Computed values

With DFT (r2SCAN), we obtain for AlBP$_{2}$ in P3m1 a volume per atom of 16.0 Å³/atom.
Calculations on WPtSi in F-43m with DFT (r2SCAN) yield a volume per atom of 17.1 Å³/atom.
Calculations on Ti2AlB6 in R-3m with DFT-PBEsol yield a volume per atom of 8.4 Å³/atom.
With DFT-PBEsol, we obtain for rock-salt sodium bromide in Fm$\bar{3}$m (-2% strain applied along the [001] axis) a volume per atom of 25.5 Å³/atom. When unstrained NaBr (Fm-3m) is measured, the volume is 26.64 Å³/atom (diffraction).
With DFT-PBEsol, we obtain for CdBeSSe in P3m1 ((0001) plane strained biaxially by -2.4%) a volume per atom of 19.8 Å³/atom.
With DFT (r2SCAN), we obtain for trilithium antimonide in Fm$\bar{3}$m (-2.25% strain applied along the [111] axis) a volume per atom of 17.0 Å³/atom. Measurements on unstrained Li3Sb (Fm-3m) find a volume of 17.75 Å³/atom (diffraction).
Calculations on Ba2N in R-3m (+2% biaxial strain in the (0001) plane) with SevenNet-l3i5 (machine-learned potential) yield a volume per atom of 37.2 Å³/atom. In the lab, unstrained Ba2N (R-3m) shows a volume of 35.03 Å³/atom (293 K, diffraction).
With RPBE, we obtain for Al2BAs3 in I-4m2 a volume per atom of 20.6 Å³/atom.
With DFT-PBEsol, we obtain for In$_{2}$Au in Fm$\bar{3}$m ((001) plane strained biaxially by -0.8%) a volume per atom of 23.3 Å³/atom. In experiments on unstrained In2Au (Fm-3m), the volume is 22.91 Å³/atom (diffraction).
Calculations on GaIn$_{2}$N$_{3}$ in P$\bar{3}$m1 with BLYP yield a volume per atom of 12.5 Å³/atom.
Calculations on vacancy-ordered double perovskite caesium hexachloroplumbate(IV) with DFT-PBEsol yield a volume per atom of 31.4 Å³/atom. When Cs2PbCl6 (Fm-3m) is measured, the volume is 31.39 Å³/atom (diffraction).
With DFT-PBEsol, we obtain for fcc aluminium ((001) plane strained biaxially by -1.5%) (remark: doubtful: the k-mesh, or the interpolation on it, may be too coarse) a volume per atom of 15.9 Å³/atom. Experimentally, unstrained Al (Fm-3m) has a volume of 16.60 Å³/atom (diffraction).
Calculations on zinc-blende GaAs in F-43m (+2.4% biaxial strain in the (001) plane) with DFT (r2SCAN) yield a volume per atom of 23.5 Å³/atom. Experiment gives unstrained GaAs (F-43m) a volume of 22.59 Å³/atom (diffraction).
Calculations on potassium cuprate(III) in C2/m with PET-OMAD-S (machine-learned potential) yield a volume per atom of 14.6 Å³/atom. In experiments on KCuO2 (Cmcm), the volume is 17.39 Å³/atom (diffraction).
Calculations on CuLi$_{3}$ in Pm$\bar{3}$m with PET-OMAD-S (machine-learned potential) yield a volume per atom of 14.9 Å³/atom.
Calculations on MgZnTe2 in P-4m2 with DFT (LDA) yield a volume per atom of 29.7 Å³/atom.
With PET-MAD-S 1.6+D3(BJ) (machine-learned potential), we obtain for B1 zinc(II) oxide a volume per atom of 9.6 Å³/atom. Experimentally, ZnO (P63mc) has a volume of 11.80 Å³/atom (diffraction).
With DFT (LDA), we obtain for ordered Zn$_{0.25}$Cd$_{0.75}$O in Pm$\bar{3}$m a volume per atom of 11.9 Å³/atom.
With AM05, we obtain for rock-salt scandium mononitride in Fm$\bar{3}$m ((001) plane strained biaxially by -1.2%) a volume per atom of 11.0 Å³/atom. Experiment gives unstrained ScN (Fm-3m) a volume of 11.39 Å³/atom (diffraction).
Calculations on Ga$_{2}$Y in P6/mmm (at 4 GPa) with r²SCAN+SOC yield a volume per atom of 19.9 Å³/atom. As measured, Ga2Y (P6/mmm) at ambient pressure has a volume of 21.10 Å³/atom (diffraction).
Calculations on delafossite ScCuO2 in R-3m (at 5 GPa) with DFT-PBEsol yield a volume per atom of 12.2 Å³/atom. Measurements on ScCuO2 (R-3m) at ambient pressure find a volume of 12.75 Å³/atom (diffraction).
With PET-OMAD-S (machine-learned potential), we obtain for CSi$_{2}$ in P3m1 a volume per atom of 12.8 Å³/atom.
Calculations on Pb2CdTe3 in P-3m1 with DFT (LDA) yield a volume per atom of 30.0 Å³/atom.
With DFT-PBEsol, we obtain for MgPd3 in I4/mmm a volume per atom of 15.0 Å³/atom.